{"formula": "PbZnI4", "sg": "P3m1", "case": "-2.4% biaxial strain in the (0001) plane", "xc": "PBE+D3(BJ)", "length of lattice vector a [angstrom]": 4.121, "unit-cell edge length c [angstrom]": 14.22, "mass density [g/cm3]": 6.194, "average nearest-neighbor distance [angstrom]": 3.027, "shortest Pb–neighbor distance in the first coordination shell [angstrom]": 3.188, "maximum distance from Pb to its first-shell neighbors [angstrom]": 3.189}
{"formula": "HfNb2VC4", "sg": "R3m", "case": "+1% biaxial strain in the (0001) plane", "xc": "GGA-PBE", "length of lattice vector a [angstrom]": 3.183, "unit-cell edge length c [angstrom]": 30.50, "mass density [g/cm3]": 8.626, "average nearest-neighbor distance [angstrom]": 2.215, "shortest Nb–neighbor distance in the first coordination shell [angstrom]": 2.233, "maximum distance from Nb to its first-shell neighbors [angstrom]": 2.254}
{"formula": "InGaO3", "sg": "#148", "xc": "GGA-PBEsol", "length of lattice vector a [angstrom]": 5.242, "unit-cell edge length c [angstrom]": 14.12, "mass density [g/cm3]": 6.897, "average nearest-neighbor distance [angstrom]": 1.988}
{"formula": "Sb3InO4Se2", "sg": "#38", "case": "at a pressure of 8 GPa", "xc": "GGA-PBEsol", "length of lattice vector a [angstrom]": 5.142, "lattice parameter b [angstrom]": 5.146, "unit-cell edge length c [angstrom]": 11.49, "mass density [g/cm3]": 7.666, "average nearest-neighbor distance [angstrom]": 2.315}
{"formula": "Sc2Y2AlN5", "sg": "#160", "case": "(0001) plane strained biaxially by +0.75%", "xc": "GGA-PBEsol", "length of lattice vector a [angstrom]": 3.256, "unit-cell edge length c [angstrom]": 39.14, "mass density [g/cm3]": 5.057, "average nearest-neighbor distance [angstrom]": 2.262, "shortest N–neighbor distance in the first coordination shell [angstrom]": 2.177, "maximum distance from N to its first-shell neighbors [angstrom]": 2.371}
{"formula": "ordered Hf0.5Ti0.5O2", "sg": "#26", "case": "(100) plane strained biaxially by -0.75%", "xc": "r²SCAN", "length of lattice vector a [angstrom]": 3.870, "lattice parameter b [angstrom]": 9.261, "unit-cell edge length c [angstrom]": 6.088, "mass density [g/cm3]": 4.420, "average nearest-neighbor distance [angstrom]": 1.894, "shortest Hf–neighbor distance in the first coordination shell [angstrom]": 1.919, "lab value": "unstrained Hf0.5Ti0.5O2 (Pbcn): density 7.21 g/cm³"}
{"formula": "K2HgO2", "sg": "I4/mmm", "xc": "GGA-PBEsol", "length of lattice vector a [angstrom]": 3.892, "unit-cell edge length c [angstrom]": 13.95, "mass density [g/cm3]": 4.886, "average nearest-neighbor distance [angstrom]": 2.239, "shortest O–neighbor distance in the first coordination shell [angstrom]": 1.980, "maximum distance from O to its first-shell neighbors [angstrom]": 1.980, "lab value": "a = 3.928, c = 13.88 Å (diffraction)"}
{"formula": "ordered Hf0.25Ti0.25Zr0.5O2", "sg": "#121", "case": "(110) plane strained biaxially by +0.75%", "xc": "GGA-PBE", "length of lattice vector a [angstrom]": 5.057, "unit-cell edge length c [angstrom]": 10.59, "mass density [g/cm3]": 6.585, "average nearest-neighbor distance [angstrom]": 1.987, "shortest O–neighbor distance in the first coordination shell [angstrom]": 1.854, "maximum distance from O to its first-shell neighbors [angstrom]": 2.239}
{"formula": "alpha-PbO2-type MgH2", "case": "Pbcn starting configuration", "xc": "r²SCAN", "length of lattice vector a [angstrom]": 4.475, "lattice parameter b [angstrom]": 5.403, "unit-cell edge length c [angstrom]": 4.904, "mass density [g/cm3]": 1.474, "average nearest-neighbor distance [angstrom]": 1.908, "shortest Mg–X distance (X any atom) [angstrom]": 1.908, "lab value": "a = 4.521, b = 5.438, c = 4.934 Å (295 K, powder diffraction, on the paper's own axes); MgH2 (tetragonal, P42/mnm): density 1.45 g/cm³ (298 K)"}
{"formula": "KYAg8", "sg": "#12", "case": "(001) plane strained biaxially by -3%", "xc": "GGA-PBE", "length of lattice vector a [angstrom]": 13.31, "lattice parameter b [angstrom]": 4.388, "unit-cell edge length c [angstrom]": 8.167, "mass density [g/cm3]": 7.224, "average nearest-neighbor distance [angstrom]": 2.843, "shortest Y–neighbor distance in the first coordination shell [angstrom]": 3.076}
{"formula": "ordered In0.5Al0.5P0.5Sb0.5", "sg": "#25", "case": "(001) plane strained biaxially by -2%", "xc": "GGA-PBE", "length of lattice vector a [angstrom]": 4.161, "lattice parameter b [angstrom]": 4.229, "unit-cell edge length c [angstrom]": 6.193, "mass density [g/cm3]": 4.488, "average nearest-neighbor distance [angstrom]": 2.528, "shortest Sb–neighbor distance in the first coordination shell [angstrom]": 2.639}
{"formula": "elpasolite Cs2LiLaCl6", "xc": "GGA-PBEsol", "length of lattice vector a [angstrom]": 10.59, "mass density [g/cm3]": 3.493, "average nearest-neighbor distance [angstrom]": 2.810, "shortest La–neighbor distance in the first coordination shell [angstrom]": 2.741, "maximum distance from La to its first-shell neighbors [angstrom]": 2.741, "lab value": "a = 10.724 Å (elpasolite (cubic K2NaAlF6 type), powder X-ray diffraction); Cs2LiLaCl6 (elpasolite, Fm-3m): density 3.3 g/cm³ (single crystal, Ce-doped)"}
{"formula": "ScAlO3", "sg": "#8", "case": "under uniaxial strain of -3.6% in the [001] direction", "xc": "GGA-PBEsol", "length of lattice vector a [angstrom]": 12.77, "lattice parameter b [angstrom]": 3.105, "unit-cell edge length c [angstrom]": 5.702, "mass density [g/cm3]": 3.668, "average nearest-neighbor distance [angstrom]": 1.855, "shortest O–neighbor distance in the first coordination shell [angstrom]": 1.760, "lab value": "unstrained ScAlO3 (perovskite, Pnma): density 4.28 g/cm³"}
{"formula": "GeSb2S4", "sg": "#119", "case": "at a pressure of 0.5 GPa", "xc": "GGA-PBE", "length of lattice vector a [angstrom]": 5.484, "unit-cell edge length c [angstrom]": 10.86, "mass density [g/cm3]": 4.519, "average nearest-neighbor distance [angstrom]": 2.712, "shortest S–neighbor distance in the first coordination shell [angstrom]": 2.698, "maximum distance from S to its first-shell neighbors [angstrom]": 2.742}
{"formula": "ordered PtSi0.25Ge0.75", "sg": "#6", "case": "(001) plane strained biaxially by -3.6%", "xc": "GGA-PBE", "length of lattice vector a [angstrom]": 5.338, "lattice parameter b [angstrom]": 3.639, "unit-cell edge length c [angstrom]": 7.520, "mass density [g/cm3]": 11.76, "average nearest-neighbor distance [angstrom]": 2.454, "shortest Si–neighbor distance in the first coordination shell [angstrom]": 2.379}
{"formula": "Ta2TiVC4", "sg": "#12", "case": "under uniaxial strain of +2% in the [010] direction", "xc": "GGA-PBEsol", "length of lattice vector a [angstrom]": 10.06, "lattice parameter b [angstrom]": 3.136, "unit-cell edge length c [angstrom]": 5.302, "mass density [g/cm3]": 10.26, "average nearest-neighbor distance [angstrom]": 2.147, "shortest V–neighbor distance in the first coordination shell [angstrom]": 2.123}